Simulation summary

We ran r2SCAN on Ti3SiO8 (C2/m, #12) (on the lattice of Sn3SiO8) and found that its calculated band gap is 1.62 eV.

When CuGaSn2O6 (Pmm2, #25) (on the lattice of CuInSn2O6) is calculated with LDA, the calculated band gap is 0.00 eV.

When HfTi4S3Se7 (P3m1, #156) is calculated with r2SCAN+D3(BJ), the calculated band gap is 0.00 eV.

When Se (P3121, #152) (+0.75% biaxial strain in the (0001) plane) is calculated with HSE06, the calculated band gap is 1.16 eV. Measurements on unstrained Se (hexagonal selenium, P3121) find a band gap of 1.8 eV (quoted experimental value).